Computed values

monoclinic CaYAl3O7 [P21] by DFT-HSE06 -> computed minimum direct band gap 6.15 eV, computed Eg (with SOC) 5.98 eV
hexagonal La2O2(CN2) [P63/mmc] by DFT-HSE06 -> computed minimum direct band gap 5.06 eV, computed Eg (with SOC) 5.03 eV
monoclinic Na2Ca3NpS6 [C2/m] by DFT-HSE06 -> computed minimum direct band gap 2.93 eV
monoclinic C2H10ClN2O2P [P21] by DFT-HSE06 -> computed minimum direct band gap 6.91 eV, computed Eg (with SOC) 6.90 eV
monoclinic Mn(SeO3)2 [P21/c] by DFT-HSE06 -> computed minimum direct band gap 3.12 eV
rhombohedral KLiMn2F6 [R3] by DFT-HSE06 -> computed minimum direct band gap 5.31 eV
monoclinic C16H13N3O5 [P21] by DFT-HSE06 -> computed minimum direct band gap 3.07 eV, computed Eg (with SOC) 3.07 eV
triclinic C10H12Cl2CuN4O2 [P-1] by DFT-HSE06 -> computed minimum direct band gap 2.52 eV
K2Te [Fm-3m] by DFT-HSE06 -> computed minimum direct band gap 3.05 eV, computed Eg (with SOC) 2.77 eV, computed smallest direct gap including spin–orbit coupling (SOC) 2.82 eV
tetragonal K4MgH6 [P4/mnc] by DFT-HSE06 -> computed minimum direct band gap 3.71 eV, computed Eg (with SOC) 3.39 eV
rhombohedral CaPb2I6 [R-3m] by DFT-HSE06 -> computed minimum direct band gap 3.09 eV, computed Eg (with SOC) 2.18 eV, computed smallest direct gap including spin–orbit coupling (SOC) 2.18 eV
RbLiBi2Mo4O16 [C2/c] by DFT-r2SCAN -> computed minimum direct band gap 3.18 eV, computed Eg (with SOC) 2.93 eV
LiSr3NbO6 [R-3c] by DFT-HSE06 -> computed minimum direct band gap 4.89 eV, computed Eg (with SOC) 4.88 eV
monoclinic K3Pr2PmO6 [C2/m] by DFT-HSE06 (remark: 4f levels left out) -> computed minimum direct band gap 5.17 eV
orthorhombic RbDy2CuS4 [Cmcm] by DFT-HSE06 (remark: 4f levels left out) -> computed minimum direct band gap 2.11 eV
monoclinic La3AsS5Br2 [Cc] by DFT-HSE06 -> computed minimum direct band gap 3.20 eV, computed Eg (with SOC) 3.08 eV [experiment: band gap = 2.83 eV (monoclinic, Pr3AsS5Cl2 type, powder, 300 K, UV-Vis diffuse reflectance)]
cubic Ba2CaPdO6 [Fm-3m] by DFT-HSE06 -> computed minimum direct band gap 0.27 eV
FeSiO3 [C2/c] by DFT-HSE06 -> computed minimum direct band gap 3.18 eV
NaLi2AuO2 [Pnnm] by DFT-HSE06 -> computed minimum direct band gap 3.86 eV, computed Eg (with SOC) 3.36 eV, computed smallest direct gap including spin–orbit coupling (SOC) 3.41 eV
monoclinic Ba2Bi2CuMgF14 [C2/c] by DFT-HSE06 -> computed minimum direct band gap 4.80 eV, computed Eg (with SOC) 4.76 eV
monoclinic C4H6BCrF5N2 [C2/c] by DFT-HSE06 -> computed minimum direct band gap 4.34 eV
orthorhombic Ag2ZnF4 [Pbam] by DFT-HSE06 -> computed minimum direct band gap 2.81 eV, computed Eg (with SOC) 2.56 eV
β-TaON by DFT-HSE06 -> computed minimum direct band gap 3.38 eV, computed Eg (with SOC) 3.14 eV, computed smallest direct gap including spin–orbit coupling (SOC) 3.34 eV [experiment: smallest direct gap = 2.67 eV (powder, optical), band gap = 2.5 eV (approximate value)]
monoclinic YBi2PuO8 [C2/m] by DFT-HSE06 -> computed minimum direct band gap 2.11 eV